According to r²SCAN, Cd1 S3 Se3 Zn5 in No. 156 has a length of lattice vector a of 3.946 Å and a lattice constant c of 19.59 Å.
According to HSEsol, θ-Al2O3 in C2/m has a calculated energy band gap of 6.36 eV. Experiment gives it a band gap of 7.4 eV (θ).
At the MACE-MPA-0+D3(BJ) (machine-learned potential) level, a neutral Sc vacancy (V_Sc) in thortveitite-type Sc₂Si₂O₇ (33-atom supercell, referenced to the pure elements) shows a ΔEf of 13.94 eV.
At the HSE06@PBE level, N substituting for O (site 1 of 3) in GeSi2O6 in C2 (2.78% N) shows a calculated energy gap between occupied and unoccupied states of 3.108 eV, a total magnetization of the cell of 1 Bohr magnetons and a maximum spin magnetic moment on a single atom of 0.297 Bohr magnetons.
At the PBE+D3 level, a neutral As-on-P antisite in Al4PAsSb2 in R3m (32-atom cell, from the pure elements) (remark: doubtful: it includes the strain energy of another functional's geometry) shows a ΔEf of 0.04 eV.
According to PET-MAD-S 1.6 (machine-learned potential), In1 Se2 Tl1 in No. 140 has a cell volume per atom of 28.9 Å³ per atom. Experimentally, it has a volume of 27.90 Å³/atom (diffraction).
According to rSCAN, Fe3 Ni1 in No. 225 has a density of electronic states g(E) within roughly 0.4 eV on either side of the Fermi level of 0.661 states/eV per atom, a DOS spin polarization near EF of -57.61 % and a maximum spin magnetic moment on a single atom of 2.946 Bohr magnetons.
At the PET-MAD-S 1.6 (machine-learned potential) level, Bi replacing Sn (Bi_Sn) (site 1 of 3) in ordered Sn₀.₃₇₅Si₀.₁₂₅Ge₀.₅ in No. 8 (1 out of 12) shows a substitution energy E_sub of 0.64 eV.
At the PBE level, a 4H-SiC(10-10) slab (H-passivated thin film, t = 8.0 Å) shows an E_vac − E_VBM of 5.04 eV.
According to r²SCAN, an ordered Sc₀.₇₅In₀.₂₅N(100) slab in No. 139 (11.3 Å thick) has an average nearest-neighbor distance of 2.222 Å, a geometric slab thickness excluding atomic radii of 9.198 Å and a separation of the closest pair of atoms of 2.183 Å.
At the rev-vdW-DF2 level, a sheet of Br1 I1 Ni1 in No. 160 (2L) shows a maximum spin magnetic moment on a single atom of 1.263 Bohr magnetons.
At the PBEsol level, a sheet of Sc2Ge2S5 shows a length of lattice vector a of 3.725 Å and a thickness d from the bottommost to the topmost atom of 12.02 Å.
At the PBEsol level, an α-quartz SiO₂(0001) slab (10.9 Å thick) shows a CBM depth below vacuum of 4.62 eV. Experimentally, SiO2 (phase not stated) has an electron affinity of 0.9 eV.
According to r2SCAN+D3(BJ), Cl replacing S (Cl_S) (next to 3 Mo) in Mo1 S2 Te2 Ti1 in No. 156 (1 out of 8) has a length of lattice vector a of 3.442 Å, a lattice constant c of 13.01 Å, a mean distance between the dopant and its 3 nearest neighbours of 2.545 Å and a relative variation of the volume per atom of 0.354 %.
According to SevenNet-0 (machine-learned potential), the (11-20) surface of hexagonal MnNiGe in P63/mmc (8.2 Å film) has a surface energy γ of 1.21 J m-2.
At the PBEsol level, Cs2 F6 Si1 in No. 225 shows a length of lattice vector a of 8.835 Å, a calculated density of 3.928 g/cc, an average nearest-neighbor distance of 2.040 Å and a separation of the closest pair of atoms of 1.720 Å. In the lab, Cs2 F6 Si1 (Fm-3m) shows a = 8.89 Å.
According to PBEsol, a neutral P-on-Ga antisite defect (P_Ga) (site 2 of 4) in Al2 As3 Ga4 P3 in No. 1 (36-atom supercell, referenced to the pure elements) has a ΔEf of 2.53 eV.
At the optB86b-vdW level, Ag9 Ga2 Sn1 in No. 164 (remark: doubtful: it includes the strain energy of another functional's geometry) shows an E_mix (ref. Ag₃Ga and Ag₃Sn, both Pm-3m) of 4.954 meV per atom.
At the LDA level, B1 Ga3 In2 N6 in No. 174 (remark: doubtful: it includes the strain energy of another functional's geometry) shows a ΔEf of -0.08 eV per atom.
According to r²SCAN, Bi7Si in Pm-3m (remark: doubtful: the cell and its end members may not have kept one structure) has a mixing enthalpy (reference states: Si and Bi, both in space group Pm-3m) of 133.0 meV per atom.
According to PET-OMat-S (machine-learned potential), Pb substituting for Li in ilmenite-type LiNbO3 in R-3 (1 in 8) has a substitution energy E_sub of 2.87 eV.
According to PBE, ordered Ge₀.₂₅Si₀.₇₅ in No. 63 has a ΔEf of 0.02 eV per atom.
According to optB88-vdW, the (100) surface of Ag3In in C2/m (15.1 Å film) (remark: doubtful: it includes the strain energy of another functional's geometry) has a surface energy γ of 0.83 J m-2.
At the PBE level, Co4 N1 in No. 221 shows a density of electronic states g(E) within roughly 0.4 eV on either side of the Fermi level of 1.221 states/eV per atom, a DOS spin polarization near EF of -72.58 % and a maximum spin magnetic moment on a single atom of 1.929 Bohr magnetons. In experiments on Co4 N1 (Pm-3m), the ordered moment is 1.43 μB (film, for Co, 300 K, XMCD).
At the PBEsol level, Pb2ZrTiO6 in Amm2 shows a hole effective mass (harmonic mean over directions) of 0.538 m_0.
According to AM05, a neutral H interstitial defect (Hᵢ) in Ti₂CSn MAX phase (32-atom supercell, referenced to the pure elements) (remark: doubtful: it includes the strain energy of another functional's geometry) has a ΔEf of 0.56 eV.
According to PBE, an ordered NbAs₀.₅P₀.₅(010) slab in No. 44 (5.1 Å thick) has a density of electronic states g(E) within roughly 0.2 eV on either side of the Fermi level of 0.940 states/eV per atom.
At the PBEsol level, KNa3Ag8S6 in Cm shows a ΔEf of -0.44 eV per atom.
According to LDA, an orthorhombic WP₂(010) slab (11.1 Å thick) has a vacuum work function of 5.11 eV.
According to r²SCAN, Cd substituting for Ga in chalcopyrite LiGaTe2 in I-42d (1 in 10) has a calculated widest band gap in the vicinity of the Fermi level of 2.071 eV and a calculated energy gap between occupied and unoccupied states of 0.000 eV. Experiment gives undoped LiGaTe2 (I-42d) a band gap of 2.41 eV.
At the PBE level, the (110) surface of beta-Ga2O3 in C2/m (6.0 Å film) shows an average nearest-neighbor distance of 1.856 Å, a geometric slab thickness excluding atomic radii of 5.247 Å and a separation of the closest pair of atoms of 1.796 Å.
At the SevenNet-l3i5 (machine-learned potential) level, In1 N2 O1 P1 in No. 8 shows a G_VRH of 37.65 GPa, a Young's modulus E in the Hill approximation of 100.5 GPa, an ω_max(Γ) of the simulation cell of 1096 cm-1, a VRH Poisson's ratio of 0.335, a polycrystalline longitudinal sound velocity of 5.746 km/s and a transverse acoustic velocity vT in polycrystalline form of 2.863 km/s.